orthorhombic LaTaSe₄ in Cmc2₁ (at p = 1 GPa) was studied in r2SCAN meta-GGA, where its volume equals 26.1 Å³ per atom.
In the lab, PbTiO3 (P4mm) shows a static permittivity of 200 (perovskite, approximate value). Within RPBE+U, tetragonal PbTiO₃ in P4mm (remark: doubtful: it relaxed to a cell whose proportions differ from the given one's by over 8%) is found to have a static permittivity of 24.8.
Within MS2, orthorhombic Pb₂TiSnO₆ in Amm2 (remark: doubtful: it includes the strain energy of another functional's geometry) is found to have an energy of formation of -2.02 eV per atom.
Within Tersoff (force field), tetragonal GeSi₂ in I-4m2 (uniaxial strain ε = +2% along [001]) is found to have an energy relative to the unstrained cell of 2.645 meV/atom and a uniaxial stress, positive in tension of 2.053 GPa.
Measurements on LaOF (P4/nmm) find a volume of 16.32 Å³/atom (diffraction). Within DFT (PBEsol), tetragonal LaOF is found to have a volume of 15.7 Å³ per atom.
Within DFT-LDA, a nanosheet of HfSSe (isotropic in-plane strain of +2.25%) (remark: doubtful) is found to have an ionization potential of 5.96 eV.
HfSiC2 in P3m1 (+1.5% biaxial strain in the (0001) plane) was studied in PET-MAD-S 1.6 (machine-learned potential), where its energy relative to the unstrained cell equals 6.825 meV/atom and its mean in-plane stress, positive in tension equals 5.317 GPa.
tetragonal MgHg₄S₅ in I-4m2 was studied in PET-OMat-S (machine-learned potential), where its bulk modulus equals 50 GPa.
Within r2SCAN meta-GGA, rhombohedral Ta₃NbCo₈ in R3m (spin polarisation off) (remark: doubtful: it includes the strain energy of another functional's geometry) is found to have an energy relative to the ferromagnetic start of 101.9 meV per Co atom.
A nanosheet of Bi₂SSeTe (isotropic in-plane strain of -1.5%) was studied in DFT (PBEsol) (remark: without LO-TO splitting), where its top optical phonon equals 239 cm⁻¹.
rhombohedral InB₄Sb₅ in R3m was studied in rev-vdW-DF2, where its lattice constant a equals 3.663 Å, its lattice constant c equals 55.27 Å, its density equals 5.948 g/cm³ and its mean distance to the nearest neighbour equals 2.350 Å.
Within SevenNet-0 (machine-learned potential), SrAl2SnO6 in R32 (remark: without LO-TO splitting) is found to have a top optical phonon of 754 cm⁻¹.
In the lab, unstrained GaAs (F-43m) shows a volume of 22.59 Å³/atom (diffraction). Within DFT (PBEsol), WZ GaAs (uniaxial strain ε = +3.6% along [11-20]) is found to have a volume of 23.1 Å³ per atom.
monoclinic MgZnO₂ in Cm (uniaxial strain ∥ [010]: +2.4%, transverse dimensions constant) was studied in DFT (PBEsol) (remark: doubtful), where its hole mass (harmonic mean over directions) equals 0.880 m_e.
monoclinic FeZnPBr in Pm was studied in DFT (PBE), where its volume equals 18.7 Å³ per atom.
Within DFT (PBE), trigonal NiCuSn₂ in P-3m1 (keeping the AuCuSn₂ lattice) is found to have a density of states within about 0.4 eV of the Fermi level of 0.505 states/eV per atom.